Calculated properties

CrTiC (P3m1) / SevenNet-0 (machine-learned potential) / minimum optical phonon frequency ω_min at the Γ point (imaginary modes negative) 235.2 1/cm
Al6Ni2TaTi3 (P2/m) / PBEsol / density of states N(E) averaged over approximately E_F ± 0.4 eV 0.598 states/eV per atom
NaYS2 (R-3m) / PBEsol / C33 68.91 GPa / C44 26.65 GPa / ν_VRH 0.232 / v_L (polycrystal) 5.249 km s⁻¹ / polycrystalline shear wave velocity 3.101 km s⁻¹ / Debye characteristic temperature from elastic data 364.6 K
ordered Ga0.5Al0.5As0.5Sb0.5 (P3m1), (0001)-plane biaxial strain: -1.5% / PBE+D3 / computed band-gap energy 0.00 eV
AuPd2 (Cmcm) / PBEsol / longest Au–X distance (X = first-shell neighbor) 2.822 Å
Co3RuGe2Si2 (Cm), (001)-plane biaxial strain: -1% / PBE / computed band-gap energy 0.00 eV
ordered W0.75Mo0.25S0.75Se1.25 (P3m1), -1% uniaxial deformation along [11-20] / GFN1-xTB (tight binding) / elastic strain energy 1.017 meV per atom / uniaxial stress (+ tensile, − compressive) -1.799 GPa
V5Hf3N8 (Pmm2) / PBEsol / enthalpy of formation -1.38 eV atom⁻¹
B2 thallium monochloride / PET-MAD-S 1.6 (machine-learned potential) / atomic volume 28.3 Å³/atom; vs experiment: volume = 29.68 Å³/atom (diffraction)
HgSiO3 (C2/m) / PBE (remark: without LO-TO splitting) / highest optical phonon frequency at Γ 822 1/cm
PbSb2O6 (P-31m) / PBEsol / static dielectric constant κ 16.8
MoZrN2 (P-3m1) / r2SCAN / atomic volume 11.1 Å³/atom